Computed values

| crystal | symmetry | case | theory | remark | result | expt. |
|---|---|---|---|---|---|---|
| orthorhombic Mo<sub>3</sub>Al | Cmcm | - | DFT-LDA | - | calculated band gap E<sub>g</sub> 0.0 eV | Mo3Al (Pm-3n): band gap = 0 eV (a metal, no gap) |
| orthorhombic RhAsS | Pmn2<sub>1</sub> | - | PBEsol0 | doubtful | calculated band gap E<sub>g</sub> 1.4 eV | RhAsS (phase not stated): band gap = 1.2 eV |
| tetragonal FeCo<sub>2</sub>AlC | P4/mmm | - | DFT-LDA | - | calculated band gap E<sub>g</sub> 0.0 eV | - |
| hexagonal BaNi<sub>3</sub>Ag<sub>2</sub> | P6/mmm | - | PBEsol+DMFT | - | maximum dynamically screened moment of a d shell in the paramagnetic state 0.303 μB; maximum instantaneous local moment of a d shell 0.979 μB; mass enhancement m*/m 2.328 | - |
| Sr2SH2 | I4/mmm | - | N12 | - | m<sub>e</sub>* 0.48 mₑ | - |
| tetragonal HfZr<sub>2</sub>Ru<sub>3</sub> | P4/mmm | - | MACE-MPA-0 (machine-learned potential) | - | incompressibility 193 GPa | - |
| rutile vanadium dioxide | - | pressure: 2.5 GPa | HSE06 hybrid DFT | without LO-TO splitting | highest optical phonon frequency at Γ 830 1/cm | VO2 (low-temperature phase, P21/c) at ambient pressure: highest zone-centre phonon = 710 cm⁻¹ (infrared-active, E perpendicular to a_m, infrared spectroscopy) |
| cubic Cs<sub>3</sub>SO<sub>4</sub>Cl | P-43m | - | MS2 | - | enthalpy of formation -1.9 eV atom⁻¹ | - |
| Hf3MoN4 | Pmm2 | - | WC | - | density of states N(E) averaged over approximately E<sub>F</sub> ± 0.2 eV 0.388 states/eV per atom | - |
| Sr2HfO4 | Pbam | -1.5% biaxial strain in the (001) plane | PET-OMat-S (machine-learned potential) | - | E(ε) − E(0) 5.089 meV/atom; avg. in-plane stress (+ = tension) -3.654 GPa | - |
| infinite-layer SrCuO2 | P4/mmm | +1.5% uniaxial strain along [100] | HSE06 hybrid DFT | - | calculated band gap E<sub>g</sub> 0.0 eV | unstrained SrCuO2 (phase not stated): optical gap = 1.8 eV |
| monoclinic SrCa<sub>3</sub>Cl<sub>4</sub>Br<sub>4</sub> | Cm | - | r2SCAN meta-GGA | - | average high-frequency dielectric constant 2.971; static refractive index n(0) averaged over directions 1.724 | - |
| PbHgSe2 | R3m | - | r2SCAN+rVV10 | - | lowest zone-center optical phonon frequency (negative if imaginary) 15.65 1/cm | - |
| rhombohedral GdGa<sub>3</sub>O<sub>6</sub> | R3 | - | MGGAC | - | calculated band gap E<sub>g</sub> 3.8 eV | - |
| orthorhombic Mn<sub>2</sub>CoB<sub>2</sub> | Cmmm | - | r2SCAN+rVV10 | - | enthalpy of formation -0.4 eV atom⁻¹ | - |
| rhombohedral ordered In<sub>0.5</sub>Al<sub>0.5</sub>N | R-3m | under biaxial strain of +3.6% in the (0001) plane, other dimensions fixed | DSH | - | calculated band gap E<sub>g</sub> 2.3 eV | In0.5Al0.5N (alloy, wurtzite, P63mc): optical gap = 2.56 eV (film, sputtered on sapphire, degenerate n-type 10^20-10^21 cm-3, Burstein-Moss shifted) |
| orthorhombic magnesium gallium selenide | Cmcm | - | GGA-PBEsol | without LO-TO splitting | highest optical phonon frequency at Γ 240 1/cm | - |
| A15 V<sub>3</sub>Al | - | uniaxial strain ∥ [110]: +0.75% | r2SCAN meta-GGA | - | atomic volume 14 Å³/atom | - |
| Ta3TiC4 | Pmmm | - | r2SCAN meta-GGA | - | intrinsic resistivity at 300 K 18 micro-ohm cm | - |
| TaMoN | P4/nmm | - | SG4 | - | calculated band gap E<sub>g</sub> 0.0 eV | - |
| half-Heusler ZrRuTe | - | - | PBEsol+DMFT | - | maximum dynamically screened moment of a d shell in the paramagnetic state 0.000 μB; maximum instantaneous local moment of a d shell 1.417 μB | - |
| monoclinic Hf<sub>2</sub>ZrSe<sub>5</sub>S | Cm | - | vdW-DF2 | - | m<sub>e</sub>* 0.50 mₑ | - |
| trigonal Zr<sub>2</sub>S<sub>2</sub>SeTe | P3m1 | - | r2SCAN+D3(BJ) | - | cell length a 3.764 angstrom; length of lattice vector c 12.39 angstrom; ρ 4.948 g/cm^3; mean nearest-neighbour (NN) spacing 2.660 angstrom; distance from zirconium to the closest atom in its first coordination shell 2.584 angstrom; maximum first-shell Zr–neighbour separation r<sub>max</sub> 2.894 angstrom | - |
| tetragonal SrMgAl<sub>3</sub> | I-4m2 | - | GGA-PBEsol | - | lowest zone-center optical phonon frequency (negative if imaginary) 115.7 1/cm | - |